Calculated properties

compound & space group & case & theory & volume [A^3/atom] & measured \\
\hline
Rb2SiP2 & Ibam, No. 72 & - & r²SCAN+rVV10 & 29.2 & - \\
Re53Zr & P-6m2, No. 187 & - & PBEsol & 14.7 & - \\
Ba3CaNd8Pd4O20 & I4/m & no spin & r²SCAN & 14.9 & - \\
Al3CoO6 & R3, No. 146 & - & r²SCAN+U & 8.5 & - \\
PtLa3Ge2 & Pnma, No. 62 & - & r²SCAN & 27.2 & - \\
B2 ScCu & Pm-3m & - & r²SCAN & 16.9 & volume 17.26 Å³/atom (diffraction) \\
HfPb2O6 & P42/mnm, No. 136 & - & HSE06+D3 & 13.2 & - \\
γ-Ca2SiO4 & Pnma & - & r²SCAN & 13.7 & volume 13.81 Å³/atom (diffraction) \\
rhodium(III) fluoride & R-3c, No. 167 & - & r²SCAN & 11.7 & volume 11.64 Å³/atom (diffraction) \\
AuPdBa2 & P21/m, No. 11 & - & r²SCAN & 32.3 & - \\
NaPTeO5 & P-1, No. 2 & - & r²SCAN & 13.3 & - \\
K2PtCl6-type rubidium hexachlorotellurate(IV) & - & - & r²SCAN+rVV10 & 29.0 & volume 29.77 Å³/atom (diffraction) \\
ZnCuBr3 & C222, No. 21 & - & r²SCAN+rVV10 & 25.6 & - \\
Ru2MgSb & Fm-3m, No. 225 & - & r²SCAN & 15.3 & - \\
Bi2Rh4Ti5 & I4/mmm, No. 139 & - & r²SCAN+rVV10 & 17.9 & - \\
CaHf4C3Bi2 & P-3m1, No. 164 & - & r²SCAN+rVV10 & 17.7 & - \\
AlGaSiO5 & P-1, No. 2 & - & PBEsol & 9.7 & - \\
Cs2Pd2Pt & P3m1 & - & r²SCAN & 41.4 & - \\
B2 AgSc & - & - & PBE & 20.3 & volume 19.86 Å³/atom (diffraction) \\
MoSi2-type CuZr2 & - & - & r²SCAN & 19.3 & volume 19.33 Å³/atom (diffraction) \\
Ga7Pd5 & R-3m, No. 166 & - & r²SCAN & 15.9 & - \\
BeBaSiO4 & P63, No. 173 & - & r²SCAN & 13.0 & - \\
GaPt3Pd2 & Cm, No. 8 & - & r²SCAN & 14.9 & - \\
tetragonal yttrium oxide fluoride & - & - & r²SCAN & 13.3 & YOF (R-3m): volume 13.10 Å³/atom (diffraction) \\
Zr4LiSe5 & R3m, No. 160 & - & r²SCAN & 20.0 & - \\
Cd2OF2 & P-3m1, No. 164 & - & r²SCAN+rVV10 & 12.9 & - \\
InNaGe2O6 & C2/c, No. 15 & - & r²SCAN & 12.6 & volume 12.54 Å³/atom (293 K, diffraction) \\
AlGdSi & P-6m2, No. 187 & - & r²SCAN & 20.4 & - \\
K2YInO4 & P2/m & - & r²SCAN & 15.3 & - \\
TiO2(B) & C2/m & - & r²SCAN+rVV10 & 11.8 & TiO2 (P42/mnm): volume 10.39 Å³/atom (300 K, diffraction) \\
Pb2Rb3F11 & I4/mmm, No. 139 & - & r²SCAN & 20.1 & - \\
Sc2Sr3O5Br2 & I4/mmm, No. 139 & - & r²SCAN+rVV10 & 17.4 & - \\